[r2SCAN] nickel aluminum silicide Ni2AlSi (P63/mmc, no. 194): ρ_calc = 5.97 g/cm^3, decomposition energy (negative if stable) = -6 meV/atom, crystal binding energy relative to isolated atoms = 4.98 eV atom⁻¹, density of states at the Fermi energy = 0.27 per eV per atom
[r2SCAN+U+rVV10] CuNi(OH)6 (P1): formation energy from the elements = -0.96 eV atom⁻¹
[PBE] Ca3Ag2Al7 intermetallic (R-3m, no. 166): V/N = 20.5 A^3/atom [experimental value: volume = 20.31 Å³/atom (diffraction)]
[r2SCAN] Na2LiBO3 (P-1): calculated band-gap energy = 4.46 eV
[r2SCAN+rVV10] Mn4CsAsSe3 (Amm2, no. 38): calculated band-gap energy = 1.32 eV
[r2SCAN+rVV10] barium manganese bismuth hydride BaMnBiH (R-3m, no. 166): total magnetic moment per atom = 0.00 Bohr magnetons per atom
[r2SCAN with independent particles and HSE06's gap] Cs2AlH6B (Cmcm, no. 63), gap: HSE06, wavelength: 589, thickness: 500: high-frequency dielectric constant ε_∞ in the independent-particle approximation = 3.69
[r2SCAN+rVV10] cesium calcium yttrium bromide Cs2CaYBr6 (P-6m2, no. 187): ρ_calc = 4.02 g/cm^3, decomposition energy (negative if stable) = 58 meV/atom, crystal binding energy relative to isolated atoms = 3.79 eV atom⁻¹
[r2SCAN+rVV10] CsICl2 (cesium dichloroiodide) (P4/mmm, no. 123): V/N = 41.6 A^3/atom [experimental value: CsICl2 (R-3m): volume = 35.27 Å³/atom (diffraction)]
[HSE06] Ba2LuBeO6B (Cm, no. 8): calculated band-gap energy = 5.76 eV
[HSE06] SrSiTeO6 (P312, no. 149): calculated smallest valence-to-conduction band separation at the same k-point = 5.77 eV, ρ_calc = 4.89 g/cm^3, decomposition energy (negative if stable) = 14 meV/atom
[HSE06] CuAlCl4 (Pc): calculated band-gap energy = 4.68 eV [experimental value: CuAlCl4 (P-42c): optical gap = 4.3 eV (powder, diffuse reflectance edge)]
[HSE06] potassium copper selenide KCuSe (P63/mmc, no. 194): calculated band-gap energy = 1.30 eV
[r2SCAN+D4] NbI3Br (C2/m, no. 12): V/N = 35.9 A^3/atom
[r2SCAN] Cs3Fe4P4O16 (Pm, no. 6) (remark: the magnetic order is undecided): total magnetic moment per atom = 0.31 Bohr magnetons per atom
[r2SCAN] LiPS3 (C2/m): total magnetic moment per atom = 0.00 Bohr magnetons per atom